wurtzite SnC, (11-20) slab, 5.3 Å film, hydrogen-capped
functional: PBE
calculated Eg: 3.01 eV

Mg2ZnO3 [Immm], (001) slab, 13.6 Å film
functional: PBE
calculated Eg: 1.44 eV

LaYGeI2 [R3m]
functional: r2SCAN+rVV10
calculated Eg: 0.47 eV

beta-GaS [P6_3/mmc], freestanding sheet, 4 layers
functional: PBE0@PBE
calculated Eg: 3.08 eV
experimental value: GaS (beta-GaS, hexagonal layered, P63/mmc): band gap 2.44 eV (few layers, 10.3 nm, spectroscopic imaging ellipsometry)

TiP-type ZrAs
functional: PBEsol
calculated Eg: 0.00 eV
experimental value: band gap 0 eV (metallic, no gap)

ZrHfO4 [I-4m2], (100) surface, 6.0 Å film
functional: HSE06@PBE
calculated Eg: 5.57 eV

ordered CdSe0.5Te0.5 [P3m1], (11-20) slab, 9.1 Å film
functional: HSEsol
calculated Eg: 2.20 eV

ordered Ta0.5Nb0.5Bi [Imm2], (010) slab, 3.9 Å film
functional: WC
calculated Eg: 0.00 eV

Mg2CdC3N6 [C2/m]
functional: HSE06
calculated Eg: 4.23 eV

InSbSTe2 [R3m], freestanding sheet, 1 layer
functional: PBE+D3
calculated Eg: 0.46 eV

HfO2 [P42/nmc], (100) surface, 3.6 Å film
functional: rSCAN
calculated Eg: 4.43 eV
experimental value: bulk HfO2 (monoclinic, P21/c): band gap 5.7 eV

Re3Te2Se2Br [P-1], freestanding sheet, 2 layers
functional: HSE06@PBE
calculated Eg: 1.29 eV

TiSiC2 [P3m1], (11-20) slab, 8.1 Å film
functional: PBE
calculated Eg: 1.00 eV

TiMoN [I-4m2]
functional: PBEsol
calculated Eg: 0.00 eV

BiSbSe2I2 [Pmc2_1]
functional: HSE06@PBE
calculated Eg: 2.02 eV

KYSO [P2/m]
functional: mBJ
calculated Eg: 3.52 eV

PdSeS [P2_12_12_1], (100) slab, 8.4 Å film
functional: HSE06
remark: doubtful: the step to a band edge, which was taken from another method's bands, may not hold here
calculated Eg: 0.17 eV
experimental value: bulk PdSeS (PdS2 type): band gap 0.65 eV

MoW2S3Te3, freestanding sheet
functional: HSE06
calculated Eg: 1.59 eV

InAl2P3 [Imm2]
functional: HSE06@PBE
calculated Eg: 2.23 eV

TeSe11 [C2]
functional: r2SCAN+rVV10+SOC
calculated Eg: 0.92 eV

NaHg2, (10-10)-oriented film, about 14 Å thick, with Al for the outermost Hg
functional: PBE
calculated Eg: 0.00 eV

SnSi2Ge3 [P3m1], (11-20) slab, 8.0 Å film, hydrogen-capped
functional: HSE06
calculated Eg: 1.75 eV

Ta2AsP [Imm2], (010) surface, 5.0 Å film
functional: LDA
calculated Eg: 0.00 eV

AlInGa6P4As4 [P1]
functional: HSE03
calculated Eg: 1.78 eV

SrNdCrO4 [I4mm]
functional: PBEsol
calculated Eg: 0.00 eV

Sn3SSe2 [P-3m1], (10-10) slab, 3.6 Å film
functional: PBEsol
calculated Eg: 0.00 eV

MoSSe [P6_3mc], freestanding sheet, 2 layers
functional: r²SCAN
calculated Eg: 0.94 eV
experimental value: MoSSe (P3m1): optical gap 1.78 eV (film, 1 layer, 0 K, photoluminescence of the neutral exciton)

CrTaO4 [Pmn21]
functional: PBEsol
remark: doubtful: the gap is so narrow that the bands may be crossed or inverted
calculated Eg: 0.09 eV
experimental value: CrTaO4 (alloy, P42/mnm): band gap 2.82 eV (UV-vis diffuse reflectance)

SnGe4Si [P3m1], (11-20) surface, 6.2 Å film, hydrogen-capped
functional: r2SCAN+D3(BJ)-ATM
calculated Eg: 1.58 eV

Ga2Al3Sb5 [C2]
functional: r2SCAN+rVV10
calculated Eg: 1.21 eV

wurtzite MgO [P6_3mc], (11-20) slab, 9.9 Å film
functional: PBEsol
calculated Eg: 3.12 eV
experimental value: bulk MgO (Fm-3m): band gap 7.8 eV

AgCuS2 [P21/c]
functional: PBEsol
calculated Eg: 0.00 eV